When Y₅Mo₂O₁₂ (C2/m, No. 12) (+3% uniaxial strain along [100]) is calculated with HSE, the largest spin moment on one atom is 0.348 μB. When InGa₇Te₃Se₅ (P3m1, No. 156) (+1.5% biaxial strain in the (0001) plane) is calculated with rev-vdW-DF2, the volume is 28.1 Å³ per atom. When half-Heusler ScAuSn is calculated with revTPSS (remark: doubtful: it includes the strain energy of another functional's geometry), the formation energy is -0.77 eV per atom. When Zn4Hg3Se3Te4 (R3m) (+2% biaxial strain in the (0001) plane) is calculated with GGA-PBEsol, the calculated band gap is 0.00 eV. When MoNi3 (Pmmn) is calculated with GAM, the formation energy is -0.01 eV per atom. When BaAl4 (I4/mmm) (-1.5% biaxial strain in the (001) plane) is calculated with GGA-PBEsol, the density of states within about 0.2 eV of the Fermi level is 0.260 states/eV per atom, the energy relative to the unstrained cell is 3.207 meV/atom and the mean in-plane stress, positive in tension is -1.553 GPa. We ran r²SCAN on Hf₂ScN (P6₃/mmc, No. 194) (+1.5% biaxial strain in the (10-10) plane) and found that its volume is 18.0 Å³ per atom. We ran GGA-PBEsol on NbGeO₄ (I4̄, No. 82) (on the lattice of VGeO4) and found that its density of states within about 0.2 eV of the Fermi level is 0.448 states/eV per atom, its elastic constant C11 is 9.33 GPa, its elastic constant C12 is 22.02 GPa, its elastic constant C13 is 20.37 GPa, its elastic constant C33 is 26.37 GPa and its elastic constant C44 is -2.14 GPa. When Zr₂HgAl (P4/mmm, No. 123) is calculated with DFT-LDA, the lowest optical phonon at the zone centre (negative if imaginary) is 98.86 cm⁻¹. We ran r²SCAN on UIrGa₅ (P4/mmm, No. 123) (+1.5% uniaxial strain along [100]) and found that its lattice constant c is 6.640 Å, its density is 10.33 g/cm³, its mean distance to the nearest neighbour is 2.657 Å, its shortest distance from U to its first shell of neighbours is 2.924 Å, its longest distance from U to its first shell of neighbours is 3.320 Å and its mean transverse strain is -0.279 %. Experimentally, unstrained UIrGa5 (P4/mmm) has a = 4.317, c = 6.745 Å (diffraction). When MgAl₂Nb₆C₃ (Cm, No. 8) (Cm order with 33% unlike pairs) is calculated with HSE, the calculated band gap is 0.00 eV. When Sr3Fe3Si2NbO14 (P321) (spins up-up-down) is calculated with DFT-LDA, the magnetic moment is 0.22 μB per atom.